First-principles data

With DFT-PBE, we obtain for the Br_S defect (site 3 of 4) in ordered Cd0.25Zn0.75S (P3m1, No. 156) (1 in 16) a lattice parameter a of 3.936 Å, a c-axis lattice parameter of 13.19 Å, an average distance from the impurity site to the 4 nearest atoms of 2.767 Å and a relative change in mean atomic volume of 2.560 %. With MACE-MPA-0 (machine-learned potential), we obtain for ordered LiTa0.5Nb0.5N2 (C2/m, No. 12) (remark: without LO-TO splitting) a highest Γ-point phonon frequency of 634 cm^-1. With PBE+D3(BJ), we obtain for a two-dimensional structure of Sc2SeTe2 (R-3m, No. 166) (2 layers) an energy of cleavage of 0.50 J m⁻². With DFT (LDA), we obtain for the (11-20) ordered Ga0.5Al0.5Sb surface (R3m, No. 160) (4.3 Å film) a computed min. direct gap of 1.367 eV. Calculations on a sheet of FeGaCl6 (R3) (1 layer) with DFT (LDA) (remark: doubtful: the cells may be in different spin or electronic states, so their differences needn't come from the stated change) yield an ionization energy of 7.08 eV. Calculations on a two-dimensional structure of β-HfNI (2 layers) with PBE+D3(BJ) yield an electron affinity χ of 4.01 eV. Calculations on the (11-20) ordered Al0.5Ga0.5N surface (P3m1, No. 156) (4.8 Å film) with DFT-PBE yield an electron affinity χ of 3.92 eV. With rVV10, we obtain for Br substituting for Te (site 2 of 3) in Bi2Sb2Se3Te3 (R3m) (1 in 12) a computed gap between the highest occupied and lowest unoccupied levels of 0.000 eV. Calculations on TiMoN (Imma) with DFT-PBEsol yield an electronic DOS in a window of about ±0.2 eV centered on the Fermi energy of 0.600 states/eV per atom, a G_Hill of 113.4 GPa and a polycrystalline Young's modulus (Hill) of 292.8 GPa. Calculations on In5AlAsNSb4 (Pm) with DFT-r2SCAN yield an enthalpy of formation of -0.12 eV atom⁻¹. With PET-OMat-S (machine-learned potential), we obtain for the Mo_Ti^{0} defect in TiNbMoSi6 (P2, No. 3) (36-atom cell, from the pure elements) a formation energy E_f of 0.35 eV. Calculations on the (11-20) surface of CdMgSSe (R3m) (6.2 Å film) with DFT-PBEsol yield an ionization energy of 5.89 eV. With optB88-vdW, we obtain for the V_Ge^{0} defect (site 1 of 3) in ordered Si0.25Ge0.75 (P-6m2, No. 187) (32-atom cell, Si-rich) (remark: doubtful: it includes the strain energy of another functional's geometry) a formation energy E_f of 1.55 eV. Calculations on tetradymite-type Bi2Se2Te with DFT-HSE06 yield a computed width of the largest electronic gap close to E_F of 1.241 eV and a computed gap between the highest occupied and lowest unoccupied levels of 1.241 eV. Measurements on Bi2Se2Te (alloy, R-3m) find a band gap of 0.25 eV (ARPES at 10-80 K). With DFT-r2SCAN, we obtain for a (0001) film of NbSi2 (about 9 Å thick, with Mo for the outermost Nb) an electronic DOS in a window of about ±0.2 eV centered on the Fermi energy of 0.566 states/eV per atom. With DFT (LDA), we obtain for the (100) Ti4CN surface (C2/m, No. 12) (4.5 Å film) an E_vac − E_F of 4.10 eV. Calculations on ilmenite CdSnO3 (R-3) with DFT-PBE yield a V/N of 13.5 A^3/atom. Calculations on CoNiSi2 (Pmc21, No. 26) with DFT-PBE yield an electronic DOS in a window of about ±0.4 eV centered on the Fermi energy of 0.340 states/eV per atom. Calculations on ordered Lu3Al0.5Ga0.5O6 (R-3, No. 148) with DFT-r2SCAN yield an effective mass of electrons of 0.45 m_e. With PBE+D3(BJ), we obtain for a two-dimensional structure of PbSnO2 (P4/nmm, No. 129) (5 layers) a computed VBM–CBM gap of 0.71 eV. Calculations on W2MoN3 (P3m1, No. 156) with DFT-PBE yield an electronic DOS in a window of about ±0.4 eV centered on the Fermi energy of 0.683 states/eV per atom. Calculations on the (0001) surface of α-Ti (P63/mmc) (4.6 Å film) with DFT-r2SCAN (remark: doubtful: it includes the strain energy of another functional's geometry) yield a surface energy γ of 2.08 J m⁻². In the lab, Ti (P63/mmc) shows a mean surface energy of 1.7 J/m². Calculations on Sc2YAlSi4O14 (C2, No. 5) with DFT-PBEsol (remark: doubtful: the cell and its end members may not have kept one structure) yield an enthalpy of mixing ΔH_mix from the C2 end members ScYSi2O7 and ScAlSi2O7 of 24.02 meV per atom. With DFT-r2SCAN, we obtain for the (100) Cr2Tl surface (I4/mmm, No. 139) (6.1 Å film) (remark: doubtful) an electronic DOS in a window of about ±0.2 eV centered on the Fermi energy of 0.689 states/eV per atom. With DFT-PBE, we obtain for a two-dimensional structure of ordered BiSbSe1.75S0.25Te (remark: doubtful: it includes the strain energy of another functional's geometry) a mixing energy relative to isostructural BiSbSe2Te and BiSbS2Te sheets of 0.846 meV per atom. Calculations on the Ge_i^{0} defect in ordered Sn0.125Ge0.75Si0.125 (P3m1, No. 156) (32-atom cell, from the pure elements) with DFT (LDA) (remark: doubtful: it includes the strain energy of another functional's geometry) yield a formation energy E_f of 2.33 eV. Calculations on ordered PbZr0.5Ti0.5O3 (I4/m, No. 87) with DFT-PBE yield an enthalpy of formation of -2.36 eV atom⁻¹. Calculations on WTiO4 (Imm2, No. 44) with PET-OMat-S (machine-learned potential) (remark: without LO-TO splitting) yield a highest Γ-point phonon frequency of 894 cm^-1. With DFT-r2SCAN, we obtain for a neutral Ta interstitial in TaAsO5 (P4/nmm) (28-atom cell, from the pure elements) (remark: doubtful: it includes the strain energy of another functional's geometry) a formation energy E_f of 0.00 eV. With DFT-r2SCAN, we obtain for the V_Sc^{0} defect in ordered Sc0.25In0.25Al0.5N (P3m1, No. 156) (32-atom cell) (remark: doubtful) a largest atomic spin magnetic moment of 0.568 μB. Calculations on the (010) SrCuFeO3 surface (Amm2, No. 38) (3.9 Å film) with DFT-PBEsol yield an electronic DOS in a window of about ±0.2 eV centered on the Fermi energy of 0.312 states/eV per atom, a DOS spin polarization near E_F of 58.11 % and a largest atomic spin magnetic moment of 2.701 μB. With DFT-r2SCAN, we obtain for wurtzite MgSe (P63mc) a V/N of 26.2 A^3/atom.